Calculated properties

Calculations on wurtzite AlSb with PET-OMAD-S (machine-learned potential) (remark: without LO-TO splitting) yield a top optical phonon of 318 cm-1. In experiments on AlSb (F-43m), the highest zone-centre phonon is 319 cm⁻¹ (infrared reststrahlen reflectivity).

Calculations on LuSi₂NbO₈ [I4̄m2] with DFT-PBE (remark: without LO-TO splitting) yield a top optical phonon of 1026 cm-1.

With MACE-MPA-0 (machine-learned potential), we obtain for Pd₆GeSi₂ [P6̄2m] (remark: without LO-TO splitting) a top optical phonon of 341 cm-1.

Calculations on Ge₂TiO₆ [I4/mmm] with MACE-MPA-0 (machine-learned potential) (remark: without LO-TO splitting) yield a top optical phonon of 625 cm-1.

With SevenNet-l3i5 (machine-learned potential), we obtain for Cu3Al2S6 [R3] (remark: without LO-TO splitting) a top optical phonon of 424 cm-1.

With MACE-MPA-0 (machine-learned potential), we obtain for Ru₂CoSn intermetallic [Fm3̄m] (remark: without LO-TO splitting) a top optical phonon of 195 cm-1.

Calculations on FeIr₃ intermetallic [Pm3̄m] with DFT-PBE (remark: not the ground state; without LO-TO splitting) yield a top optical phonon of 180 cm-1.

With MACE-MPA-0 (machine-learned potential), we obtain for Ti₆IrCu intermetallic [Pm3̄] (remark: without LO-TO splitting) a top optical phonon of 269 cm-1.

With PET-OMat-S (machine-learned potential), we obtain for Zn2STe [P3m1] (remark: without LO-TO splitting) a top optical phonon of 273 cm-1.

Calculations on NaHgP (sodium mercury phosphide) [P6₃mc] with DFT-PBEsol (remark: without LO-TO splitting) yield a top optical phonon of 231 cm-1.

Calculations on SnSiC₂ [P4̄m2] (keeping the GeSiC₂ lattice) with DFT-PBE (remark: without LO-TO splitting) yield a top optical phonon of 840 cm-1.

With DFT-PBE, we obtain for C11b NbSi₂ (remark: without LO-TO splitting) a top optical phonon of 326 cm-1.

With DFT-r2SCAN, we obtain for corundum-type Rh₂O₃ ((0001) in-plane biaxial strain of -0.8%) (remark: without LO-TO splitting) a top optical phonon of 635 cm-1.

With DFT-PBEsol, we obtain for CoAl₃ intermetallic [Pm3̄m] (under uniaxial strain of +3% in the [111] direction, other dimensions fixed) (remark: without LO-TO splitting) a top optical phonon of 409 cm-1.

With PET-OMAD-S (machine-learned potential), we obtain for CsCl-type MgLi (P = 6 GPa) (remark: without LO-TO splitting) a top optical phonon of 390 cm-1.

With PET-MAD-S 1.6 (machine-learned potential), we obtain for C11b CuHf₂ (+2.4% axial strain in the [001] direction) (remark: without LO-TO splitting) a top optical phonon of 154 cm-1.

Calculations on Bi₂FeAlO₆ (bismuth iron aluminum oxide) [R3] with PET-OMat-S (machine-learned potential) (remark: not the ground state; without LO-TO splitting) yield a top optical phonon of 666 cm-1.

With DFT-PBEsol, we obtain for NiSi₂ (nickel silicide) [Fm3̄m] (-4.5% axial strain in the [001] direction) (remark: without LO-TO splitting) a top optical phonon of 390 cm-1.

With rev-vdW-DF2, we obtain for MoWS₂Se₂ [P3m1] (remark: without LO-TO splitting) a top optical phonon of 433 cm-1.

With DFT-PBEsol, we obtain for Sc3GaN4 [R-3m] (on the lattice of Sc3InN4) (remark: without LO-TO splitting) a top optical phonon of 608 cm-1.

With DFT-PBEsol, we obtain for TiO₂ (titanium oxide) [Fd3̄m] ((110) in-plane biaxial strain of -2.25%) (remark: without LO-TO splitting) a top optical phonon of 1011 cm-1. In the lab, unstrained TiO2 (rutile, P42/mnm) shows a highest zone-centre phonon of 24.78 THz (B2g mode, Raman scattering).

Calculations on InAlSb₂ (indium aluminum antimonide) [R3m] (P = 1.5 GPa) with DFT-PBE (remark: without LO-TO splitting) yield a top optical phonon of 309 cm-1.

With DFT-PBE, we obtain for a sheet of P (remark: without LO-TO splitting) a top optical phonon of 460 cm-1.

Calculations on Sc₂YAlN₄ (scandium yttrium aluminum nitride) [P4/mmm] with DFT-PBEsol (remark: without LO-TO splitting) yield a top optical phonon of 773 cm-1.

With PET-MAD-S 1.6 (machine-learned potential), we obtain for Hf2Nb3SiCN3 [Imm2] (remark: without LO-TO splitting) a top optical phonon of 622 cm-1.

With DFT-PBE, we obtain for Pb₂SSe [R3̄m] ((0001) in-plane biaxial strain of +1%) (remark: without LO-TO splitting) a top optical phonon of 181 cm-1.

With DFT-PBE, we obtain for CdZnS₂ (cadmium zinc sulfide) [P4̄m2] ((110) in-plane biaxial strain of +1%) (remark: without LO-TO splitting) a top optical phonon of 290 cm-1.

Calculations on AlPO₄ [I4̄] (+2.4% axial strain in the [110] direction) with AM05 (remark: without LO-TO splitting) yield a top optical phonon of 1060 cm-1.

Calculations on Ge₃Si [C2/m] ((001) in-plane biaxial strain of -1%) with DFT-PBEsol (remark: without LO-TO splitting) yield a top optical phonon of 468 cm-1.

With PET-MAD-S 1.6 (machine-learned potential), we obtain for hcp Ag [P6₃/mmc] (remark: without LO-TO splitting) a top optical phonon of 161 cm-1.

With optB88-vdW, we obtain for a 2D form of WS₂ (tungsten sulfide) (remark: without LO-TO splitting) a top optical phonon of 425 cm-1.

With PET-OMAD-S (machine-learned potential), we obtain for WC-type NbN (remark: without LO-TO splitting) a top optical phonon of 540 cm-1.